Calculated properties

## zinc-blende FeN, +1.6% uniaxial strain along [110]
DFT (PBE) results
average volume per atom: 9.5 Å³/atom
measured: unstrained FeN (F-43m): volume = 9.99 Å³/atom (diffraction)

## zinc-blende CdS (space group F-43m), at 4 GPa
DFT (PBE) results
remark: doubtful
one-third of the trace of the high-frequency dielectric tensor: 6.144
direction-averaged n(0): 2.479
measured: CdS (hawleyite, F-43m) at ambient pressure: refractive index = 2.5 (at 589 nm); CdS (zincblende, F-43m) at ambient pressure: electronic permittivity = 5.27

## W<sub>2</sub>Mo (space group P-3m1, trigonal)
DFT (PBEsol) results
average volume per atom: 15.6 Å³/atom

## SrCaTi<sub>2</sub>O<sub>6</sub> (space group P4/mmm, tetragonal)
PBE+U results
average electron effective mass: 0.62 mₑ

## Ti<sub>3</sub>MoS<sub>8</sub> (space group P-6m2, hexagonal), +2.4% uniaxial strain along [11-20]
DFT (PBE) results
remark: doubtful
DOS within ~0.4 eV of E<sub>F</sub>: 0.273 states/eV per atom

## Hf<sub>2</sub>TiS<sub>6</sub> (space group C2/m, monoclinic), -1% biaxial strain in the (001) plane
r²SCAN+D3(BJ) results
remark: doubtful
average electron effective mass: 0.67 mₑ

## GaAlN2 (space group P3m1), P3m1 order with 17% unlike pairs
DFT-LDA results
remark: doubtful: it includes the strain energy of another functional's geometry
ΔH<sub>f</sub>: -1.19 eV/atom

## Ta<sub>2</sub>Se<sub>5</sub> (space group Cmmm, orthorhombic), at 0.5 GPa
DFT (PBE) results
average volume per atom: 28.5 Å³/atom

## GeS, sheet, -2.4% biaxial strain in its plane
DFT (PBE) results
hole effective mass (harmonic mean over directions): 0.316 mₑ
energy difference ΔE with respect to the unstrained lattice: 7.570 meV per atom
average in-plane stress (tensile positive): -1.305 N/m

## In<sub>2</sub>Al<sub>2</sub>PSbAs<sub>2</sub> (space group C2, monoclinic)
DFT (PBE) results
lowest optical phonon frequency at Γ (imaginary shown as negative): 59.70 1/cm

## NbAlN<sub>2</sub> (space group P3m1, trigonal)
PET-OMAD-S (machine-learned potential) results
average volume per atom: 11.7 Å³/atom

## MgGa<sub>2</sub>S<sub>2</sub>Se<sub>2</sub> (space group C2, monoclinic), +2.25% biaxial strain in the (001) plane, other dimensions held
HSE06@PBE results
theoretical lowest direct bandgap: 3.125 eV

## Ni<sub>2</sub>InSb (space group P4/mmm, tetragonal)
PET-OMat-S (machine-learned potential) results
ΔH<sub>f</sub>: 0.04 eV/atom

## CoCrSbO<sub>6</sub> (space group P4<sub>2</sub>nm, tetragonal)
PBE+U results
max. atomic spin moment m<sub>s</sub>: 3.100 μB

## Si<sub>4</sub>C<sub>3</sub>Ge (space group P3m1, trigonal)
r2SCAN meta-GGA results
remark: doubtful: it includes the strain energy of another functional's geometry
ΔH<sub>f</sub>: 0.04 eV/atom

## Hf<sub>2</sub>Zr<sub>3</sub>TaN<sub>6</sub> (space group P3m1, trigonal), -4.5% biaxial strain in the (0001) plane
r2SCAN meta-GGA results
theoretical electronic band gap: 0.00 eV